Calculated properties

With r²SCAN, we obtain for a rhombohedral Al2CS(11-20) slab (R3m, No. 160) (3.5 Å film) a computed Eg of 2.2 eV. Calculations on the (010) surface of InGaPAs (Pm) (14.2 Å film) with PBEsol yield a computed Eg of 0.9 eV. With RPBE, we obtain for a (311) film of Al (aluminum) (about 11 Å thick, with In for the outermost Al) a computed Eg of 0.0 eV. With HSE06, we obtain for a hexagonal CdZnS2(10-10) slab (P6_3mc, No. 186) (3.5 Å film) a computed Eg of 3.1 eV. With HSE06@PBE, we obtain for a zinc-blende gallium nitride(110) slab (7.9 Å film) a computed Eg of 2.7 eV. When bulk GaN (cubic, F-43m) is measured, the band gap is 3.23 eV (300 K). Calculations on B20 RuGe (P2_13, No. 198) with PBE yield a computed Eg of 0.1 eV. In the lab, RuGe (P213) shows a band gap of 0.15 eV (B20 cubic, ceramic, electrical resistivity). Calculations on tetragonal AlGaAs2 (P-4m2, No. 115) with LDA yield a computed Eg of 0.8 eV. With PBE, we obtain for tarbuttite (HZn2PO5) a computed Eg of 3.4 eV. Calculations on Cd3CoSe2S2 (Amm2) with r²SCAN yield a computed Eg of 1.2 eV. Calculations on an orthorhombic SiGe(001) slab (Pnma, No. 62) (10.3 Å film, hydrogen-capped) with rev-vdW-DF2 yield a computed Eg of 0.7 eV. When Si0.5Ge0.5 (alloy, amorphous) is measured, the optical gap is 1.43 eV (film, hydrogenated a-Si,Ge:H, about 50 at.% Ge, magnetron sputtered, Tauc plot). With PBE+D3(BJ), we obtain for trigonal MoSeTe (P-3m1, No. 164) a computed Eg of 0.3 eV. Calculations on trigonal PbAs2O6 (P-31m, No. 162) with PBEsol yield a computed Eg of 2.1 eV. Calculations on cubic Si3Ge5 (P-43m, No. 215) with GW (G₀W₀@PBE) yield a computed Eg of 1.0 eV. With LDA, we obtain for an orthorhombic Ti2CN(100) slab (Pmmn, No. 59) (9.0 Å film) a computed Eg of 0.0 eV. Calculations on orthorhombic Ta2NbWO8 (Imm2, No. 44) with PBEsol yield a computed Eg of 0.0 eV. Calculations on an orthorhombic In2GaAs3(100) slab (Imm2, No. 44) (4.3 Å film) with PBE yield a computed Eg of 1.5 eV.